Computed values

| Crystal | Symmetry | Case | Theory | Remark | Highest optical phonon frequency at Γ [cm^-1] | observed |
|---|---|---|---|---|---|---|
| FLa2O4Tl | C2/m, monoclinic | - | SevenNet-0 (machine-learned potential) | without LO-TO splitting | 448 | - |
| Al2As4Ga3Sb | Cm, monoclinic | - | PBEsol | without LO-TO splitting | 357 | - |
| beta-BaHfO8P2 | - | -0.75% biaxial strain parallel to (0001) | r2SCAN | without LO-TO splitting | 1219 | - |
| AuTiZr2 | P4/mmm, tetragonal | -1.6% biaxial strain parallel to (100) | PBEsol | without LO-TO splitting | 254 | - |
| Sc4IrAu | P4/mmm | on the lattice of Ti4IrAu | HSE06 | without LO-TO splitting | 378 | - |
| AuLuSSe | R-3m, rhombohedral | using the LuAgSSe cell parameters | r2SCAN | without LO-TO splitting | 295 | - |
| Ag2SrTe2 | P-3m1, trigonal | - | PBEsol | without LO-TO splitting | 132 | - |
| FrRbAg2Te2 | P-3m1 | +3.38% shear strain between [11-20] and [1-100] | HISS | without LO-TO splitting | 134 | - |
| AsB3In2P4 | R3m, rhombohedral | - | PBEsol | without LO-TO splitting | 730 | - |
| CoLaZn | P-6m2, hexagonal | using the LaIrZn cell parameters | PBEsol | without LO-TO splitting | 180 | - |
| anhydrite (CaO4S) | - | - | PBEsol | without LO-TO splitting | 1126 | highest zone-centre phonon 1160 cm⁻¹ (Raman) |
| scheelite GeO4Zr | - | (100) biaxial strain, ε∥ = +1.6%, ε⊥ = 0 | r2SCAN | without LO-TO splitting | 767 | unstrained GeO4Zr (I41/a): highest zone-centre phonon 802 cm⁻¹ (powder, Raman spectroscopy) |
| TiAuZnGa | Pmmm | - | PET-OMat-S (machine-learned potential) | without LO-TO splitting | 248 | - |
| Cd2Fe3Si | R-3m, rhombohedral | - | HSE06 | without LO-TO splitting | 399 | - |
| Cu2GeTe3 | Imm2 | - | PET-MAD-S 1.6 (machine-learned potential) | without LO-TO splitting | 216 | - |
| La3AuS6 | P-1 | -3.6% biaxial strain in the (001) plane | PET-OMat-S (machine-learned potential) | without LO-TO splitting | 349 | - |
| L12 Ni3Ge | Pm-3m | +1.6% uniaxial strain along [111] | HSE06 | without LO-TO splitting | 300 | - |
| Hf2SnPtSe8 | P2/m | +2.4% uniaxial strain along [100] | rVV10 | without LO-TO splitting | 213 | - |
| MoTa2Ti | Fm-3m, cubic | - | optB88-vdW | without LO-TO splitting | 223 | - |
| O9Sr4Ta2 | P6_3/m, hexagonal | using the Ca4Ta2O9 cell parameters | PBEsol | without LO-TO splitting | 887 | - |
| Cu3NbSe3Te | R3m, rhombohedral | - | r2SCAN+D3(BJ)-ATM | without LO-TO splitting | 314 | - |
| F2LiMn3S4 | P-3m1, trigonal | uniaxial [11-20] strain of +2%, laterally clamped | r2SCAN+rVV10 | without LO-TO splitting | 375 | - |
| In3Al2GaN6 | C2/m | - | r2SCAN | without LO-TO splitting | 622 | - |
| CdHgTe4Zn2 | Cm, monoclinic | uniaxial [100] strain of +2%, laterally clamped | Stillinger-Weber (force field) | without LO-TO splitting | 262 | - |